According to LDA, a two-dimensional crystal of 2H-MoTe2 (1-layer slab) has an E_vac − E_CBM of 3.94 eV. Experiment gives MoTe2 (P63/mmc) an electron affinity of 4.14 eV (film, 5.6 nm, UPS valence edge combined with the Tauc gap). At the MACE-MPA-0+D3(BJ) (machine-learned potential) level, AlIn5Ga2Te3Se5 [Pm] shows a compression modulus of 27 GPa. At the PET-OMat-S (machine-learned potential) level, a neutral S vacancy (next to 3 Ta) in FeTaS4 [P-6m2] (24-atom cell, from the pure elements) (remark: doubtful: it includes the strain energy of another functional's geometry) shows an E_form of 2.65 eV. At the r²SCAN level, the (100) surface of D022 VAl3 [I4/mmm] (7.5 Å film) shows a mean density of states in a window of roughly ±0.2 eV centred on EF of 0.491 states/eV per atom, a spin polarization P close to the Fermi level of -25.98 % and a maximum spin magnetic moment on a single atom of 1.704 Bohr magnetons. At the PBE level, YIn3Ga3AlN8 [Pm] shows a harmonic mean of the directional hole effective masses of 0.327 m₀ and a formation energy referenced to the Pm phases of In4Ga3AlN8 and Y4Ga3AlN8 of 6.508 meV/atom. According to PBEsol, S_C in antiperovskite La3InC (12.5% S substitution) has a mean density of states in a window of roughly ±0.4 eV centred on EF of 0.722 states/eV per atom. According to PBEsol, the (11-20) surface plane of magnesium zinc telluride (MgZn2Te3) [P3m1] (d_slab = 8.7 Å) has a calculated minimum direct energy gap of 2.005 eV. At the PET-OMat-S (machine-learned potential) level, the (10-10) surface plane of cadmoselite (CdSe) (d_slab = 14.9 Å) shows a surface energy σ of 0.24 J/m2.